compound, symmetry, system, method, remark, result, experiment
AlBN2, P-4m2, -, DFT (PBE), without LO-TO splitting, highest zone-center phonon 927 cm-1, -
HfZrO4, #65, -, DFT (PBE), -, hole mass (harmonic mean over directions) 2.038 m_e, -
Sc2GaAl3N6, #8, -, DFT (PBE), -, energy relative to the C2/m order with 57% unlike pairs -24.88 meV/atom, -
CdSiO3, #12, -, HSE06@PBE, -, calculated band gap 3.78 eV, "CdSiO3 (P21/c): band gap = 5.1 eV (powder, 10 K, synchrotron UV-VUV luminescence excitation edge)"
HfSi7C8, #160, -, MACE-MPA-0 (machine-learned potential), -, formation energy -0.17 eV/atom, -
Li18Si3Ge5, #156, -, DFT (PBEsol), doubtful: it includes the strain energy of another functional's geometry, formation energy -0.32 eV/atom, -
HfO2, #136, on the lattice of VO2, DFT (PBEsol), -, mean distance to the nearest neighbour 1.896 Å; mean distance from the Hf site to its 6 nearest neighbours 1.911 Å, -
Ti2HfMoC4, #10, +3.6% uniaxial strain along [001], DFT (PBE), -, calculated band gap 0.00 eV, -